DFT results

| compound | space group | method | lattice parameter along the a axis [Å] | cell parameter along the c axis [Å] | lab value |
|---|---|---|---|---|---|
| NZP-type RbTi2(PO4)3 | - | B3LYP | 8.401 | 23.642 | a = 8.35, c = 23.43 Å (rhombohedral) |
| hexagonal Bi3(TeO6)(BO3) | P63, hexagonal | DFT (r2SCAN) | 8.798 | 5.870 | a = 8.751, c = 5.898 Å (293 K, diffraction) |